First-principles data

When a (11-20)-oriented surface of Zr3AsTe3 (P6_3/m) is calculated with DFT-r2SCAN, the specific surface energy is 0.8 J m⁻².
We ran DFT-r2SCAN on TaNb3 (Fm-3m) and found that its shear modulus of elasticity is 39 GPa and its Young's modulus of elasticity is 110 GPa.
When Ba3In2O6 (I4/mmm) is calculated with DFT-r2SCAN, the mean linear thermal expansion coefficient at 300 K within the full quasi-harmonic approximation (r2SCAN) is 14.2 ×10⁻⁶ K⁻¹ and the proportion of the positive part of the thermal expansion coefficient α at 300 K cancelled by phonons with Grüneisen parameter γ < 0, from the r2SCAN functional is 0.00 %.
When CuMg2InSe4 (I-42m) is calculated with DFT-HSE06, the calculated direct gap Eg^dir is 1.87 eV and the calculated SOC-corrected band gap is 1.79 eV.
We ran DFT-HSE06 on Ba7SnW8N24 (P1) and found that its calculated E_gap is 2.2 eV.
We ran PBE0 on Mg8Sc15CrO32 (R-3m) (remark: the magnetic order is undecided) and found that its maximum on-site magnetic moment is 2.48 Bohr magnetons and its saturation magnetization is 0.05 T.
When the (01-12) surface of CoZnSb2 (P-3m1) (no spin) is calculated with DFT-r2SCAN, the electron work function is 4.7 eV.
We ran DFT-r2SCAN on β-MgAgSb and found that its average volume per atom is 22 Å³/atom. When MgAgSb (I-4c2) is measured, the volume is 22.27 Å³/atom (diffraction).
When InBi (P4/nmm) is calculated with r²SCAN+rVV10, the net magnetic moment μ is 0.0 Bohr magnetons per atom.
We ran DFT-HSE06 on Na3AlP2 (Ibam) and found that its calculated direct gap Eg^dir is 2.32 eV, its mass density is 1.95 g/cm³ and its energy above the lowest-energy combination of other phases is -67 meV atom⁻¹. Measurements on Na3AlP2 (Ibam) find a density of 1.94 g/cm³ (orthorhombic, calculated from X-ray cell).
We ran r²SCAN+rVV10, against HSE06's band edges on a Fe dopant on a Zr site in 1T-ZrS2 and found that its donor depth below Ec is 1.35 eV, its acceptor ionization energy is 0.48 eV and its min(ET − EV, EC − ET) for the deepest defect level is 0.48 eV.
We ran DFT-r2SCAN on Mg36MoIr17 (P4/mmm) and found that its calculated E_gap is 0.0 eV.
We ran DFT-r2SCAN on Rh3Ge (I4/mcm) and found that its mass density is 11.39 g/cm³, its energy above the lowest-energy combination of other phases is 41 meV atom⁻¹, its cohesive energy is 5.36 eV atom⁻¹ and its density of states at the Fermi level is 0.82 per eV per atom.
We ran DFT-r2SCAN on the (10-10) surface of Ti3SiN2 (P63/mmc) and found that its electron work function is 3.4 eV.
When CdAs2 (I4_122) is calculated with r²SCAN+rVV10, the bulk elastic modulus is 48 GPa.
We ran DFT-r2SCAN on AuSc3O6 (P-1) and found that its bulk elastic modulus is 181 GPa.
When MgNiAl4 (Pmma) is calculated with DFT-r2SCAN, the average volume per atom is 16 Å³/atom.
When kotoite (Mg3(BO3)2) is calculated with DD-RSH-CAM, the calculated energy by which the lowest direct gap exceeds the band gap with the DD-RSH-CAM functional is 0.33 eV.
When interstitial N in Mo3C2 (R-3c) is calculated with DFT-r2SCAN, the binding energy Eb of one inserted N atom is -0.06 eV, the relaxation volume of one N interstitial is 3.0 Å3 and the change in total cell magnetisation on addition of one nitrogen atom is 0.00 Bohr magnetons.
When Ti15CrSi16 (Cm) is calculated with DFT-r2SCAN, the average volume per atom is 15 Å³/atom.
We ran DFT-r2SCAN on a neutral Cu vacancy in BaCu4S4 (I4/m) (Cu-rich) and found that its formation energy E_f is 1.1 eV.
When Sc2(HPO3)3 (Pnma) is calculated with DFT-r2SCAN, the net magnetic moment μ is 0.0 Bohr magnetons per atom.
When a (001)-oriented surface of MoSi2-type Zr2Pd is calculated with RPBE, the RPBE adsorption energy of C is 0.877 eV, the RPBE adsorption energy of CH3 is 0.45 eV and the RPBE adsorption energy of C relative to that of CH3 is 0.43 eV.
We ran DFT-r2SCAN on Pm2InTe (Cmcm) and found that its formation energy per atom is -1.2 eV atom⁻¹.